Simulation summary

formula	symmetry	system	theory	mean atomic volume [Å³ per atom]	measured
LuBi2O4Cl	P4/mmm	-	r2SCAN	16.4	volume = 16.18 Å³/atom (diffraction)
vanadyl arsenate	P4/n	-	r2SCAN+rVV10	11.7	VO(AsO4) (P21/c): volume = 11.92 Å³/atom (298 K, diffraction)
NiSi2P3	Imm2	-	r2SCAN	17.1	-
SrPd5P3	Cmcm	-	r2SCAN	17.0	-
Ga2RuTh	Cmcm	-	PBE	19.6	-
Rh2BaP2	I4/mmm	-	optB86b-vdW	19.5	-
AlZnPt	F-43m	-	r2SCAN	17.1	-
BiLaO2Se	I4mm	spin-unpolarized	r2SCAN	19.6	-
CaZnSe4C4N4	P1	-	r2SCAN	24.4	-
Nb3GeC	Cmcm	-	PBEsol	14.5	-
Pr2BaS4	P2/m	-	r2SCAN	32.0	-
willemite (zinc orthosilicate)	-	-	r2SCAN	12.4	volume = 12.46 Å³/atom (diffraction)
PaGa3	Pm-3m	-	r2SCAN	19.5	-
SmSI	Pmmn	-	r2SCAN+rVV10	35.8	SmSI (R-3m): volume = 32.42 Å³/atom (diffraction)
MgSrAsH	P3m1	-	r2SCAN	20.4	-
Pt2Sr2Li	Immm	-	PBEsol	22.7	-
In10Ca3Sb2Te	P4/mmm	-	r2SCAN	28.3	-
BiAl(BO3)2	C2	-	r2SCAN+D3	12.6	-
ordered MnSe0.75S0.25	Pmm2	-	r2SCAN+rVV10	18.8	-
PbSeF6	R-3	-	r2SCAN	13.4	-
ThSbTe	Immm	-	rev-vdW-DF2	32.3	-
InBH4	F-43m	-	r2SCAN	12.8	-
MgZnSi	F-43m	-	r2SCAN	17.6	-
PbBiHg2F7	P1	-	HSE06	20.6	-